DFT results

vdW-DF-C09 run on In2SbCl, sheet (remark: doubtful) finished: hole effective mass mh* harmonically averaged over directions = 2.179 m_0
SevenNet-l3i5+D3(BJ) (machine-learned potential) run on InGa₂P₃ (P6₃mc) finished: formation enthalpy = -0.29 eV atom⁻¹
LDA run on 4H-SiC (P63mc), +0.75% biaxial strain in the (0001) plane finished: E(ε) − E(0) = 2.023 meV per atom, ⟨σ∥⟩ (tension positive) = 4.522 GPa
PBEsol run on Mn₂GaAlGe₂ (P4mm), -1.6% biaxial strain in the (110) plane finished: cell parameter a = 3.870 angstrom, unit-cell parameter c = 5.700 angstrom, density = 6.847 g/cm³, ⟨dNN⟩ = 2.478 angstrom, smallest first-neighbour distance of germanium = 2.468 angstrom, maximum distance from Ge to its first-shell neighbors = 2.777 angstrom
HSE06@PBE run on beta-Ga₂O₃, +3.38% shear strain between [001] and [010] finished: calculated lowest direct bandgap = 4.031 eV [measured: unstrained Ga2O3 (β, monoclinic, C2/m): smallest direct gap = 4.76 eV]
PBE run on Nb₃WO₈ (P2/m), at 5 GPa finished: maximum distance from O to its first-shell neighbors = 2.082 angstrom, volumetric strain = -1.925 %
PBE run on IrCuAl2 (P4/mmm) finished: compression modulus = 165 GPa
r2SCAN run on Ni4B3 (Pnma), -3% biaxial strain in the (001) plane finished: cell parameter a = 11.49 angstrom, b lattice parameter = 2.890 angstrom, unit-cell parameter c = 6.722 angstrom, density = 7.952 g/cm³, ⟨dNN⟩ = 1.965 angstrom, smallest first-neighbour distance of nickel = 1.957 angstrom [measured: Ni4B3 (Pnma): a = 11.954, b = 2.982, c = 6.568 Å (diffraction, on the paper's own axes); unstrained Ni4B3 (o-Ni4B3, orthorhombic, Pnma): density = 7.55 g/cm³]
HSE06 run on VHf₂S₃Se₃ (P3m1) finished: magnetization M = 0.11 Bohr magnetons per atom
PET-OMAD-S (machine-learned potential) run on LaRe₃Si₂ (P6/mmm), +2% biaxial strain in the (0001) plane finished: atomic volume = 17.3 A^3/atom
PBE run on Ni2CuSn (R3m), -1% biaxial strain in the (0001) plane finished: electronic DOS in a window of about ±0.2 eV centered on the Fermi energy = 0.468 states/eV per atom
PBE run on Co2MoVP4 (P-6m2), +1.5% uniaxial strain along [0001] finished: atomic volume = 13.1 A^3/atom
optB88-vdW run on 1T-TaS₂ (P-3m1) (remark: without LO-TO splitting) finished: highest Γ-point phonon frequency = 364 cm⁻¹ [measured: TaS2 (2H, P63/mmc): highest zone-centre phonon = 400 cm⁻¹ (Raman spectroscopy)]
PBE0@PBE run on Al₂TaSbO₈ (Cm) finished: calculated lowest direct bandgap = 5.682 eV
PBEsol run on HfTiO₄ (R-3m) finished: atomic volume = 9.8 A^3/atom
GFN1-xTB (tight binding) run on MoRu9 (P-6m2), -0.5% biaxial strain in the (0001) plane finished: atomic volume = 14.4 A^3/atom
GFN1-xTB (tight binding) run on In₆P₅As (Pm) finished: wavenumber of the lowest-lying optical phonon at the Brillouin zone centre (negative if imaginary) = 32.18 cm⁻¹
r2SCAN run on Ti₂TaNbAl₁₂ (Pmmm), -2% uniaxial strain along [100] finished: electronic DOS in a window of about ±0.4 eV centered on the Fermi energy = 0.276 states/eV per atom, E(ε) − E(0) = 4.103 meV per atom, longitudinal stress in uniaxial tension (+) or compression (−) = -3.930 GPa
revPBE run on TaTiN2 (P4/mmm), +1.6% biaxial strain in the (001) plane finished: atomic volume = 10.6 A^3/atom
r2SCAN run on Au₂Ni₃In₂ (Cm) finished: electronic DOS in a window of about ±0.2 eV centered on the Fermi energy = 0.567 states/eV per atom
PET-OMat-S (machine-learned potential) run on HgMgSeTe (Pmm2) (remark: without LO-TO splitting) finished: highest Γ-point phonon frequency = 258 cm⁻¹
LDA run on TaNbCN (P4/mmm) finished: electronic DOS in a window of about ±0.2 eV centered on the Fermi energy = 0.399 states/eV per atom, avg. Fermi velocity vF = 8.576 10⁵ m/s
revPBE run on wurtzite ZnS, -2.4% biaxial strain in the (11-20) plane finished: E(ε) − E(0) = 10.02 meV per atom
PBE run on Na2SrV4 (Ima2) finished: largest local magnetic moment (spin contribution) = 1.110 μ_B
PBEsol run on orthorhombic CrVO4 (Cmcm) (remark: not the ground state) finished: maximum distance from O to its first-shell neighbors = 1.981 angstrom
r2SCAN+rVV10 run on Mo₃S₅Te, nanosheet finished: hole effective mass mh* harmonically averaged over directions = 0.647 m_0
PBE+D3(BJ) run on ZnSe₂O₅ (C2/c), on the lattice of CdSe2O5 finished: hole effective mass mh* harmonically averaged over directions = 2.841 m_0
MACE-MPA-0 (machine-learned potential) run on Ti₂CrMoAl₁₂ (P4/mmm), +1.5% uniaxial strain along [100] finished: atomic volume = 15.1 A^3/atom
PBE run on MgGeO₃ (R-3), on the lattice of MgTiO3 finished: compression modulus = 135 GPa [measured: unstrained MgGeO3 (ilmenite, R-3): bulk modulus = 195 GPa]
PET-OMat-S+D3(BJ) (machine-learned potential) run on α-cristobalite-like CO₂ finished: compression modulus = 131 GPa [measured: CO2 (Pa-3): bulk modulus = 6.35 GPa (150 K, adiabatic)]
PBE run on β′-MgAg, +1.5% biaxial strain in the (001) plane (remark: without LO-TO splitting) finished: highest Γ-point phonon frequency = 192 cm⁻¹
PBEsol run on Ba2BiTaS6 (Fm-3m) finished: cell parameter a = 10.14 angstrom, density = 5.465 g/cm³, ⟨dNN⟩ = 2.667 angstrom, smallest first-neighbour distance of sulfur = 2.405 angstrom, maximum distance from S to its first-shell neighbors = 2.663 angstrom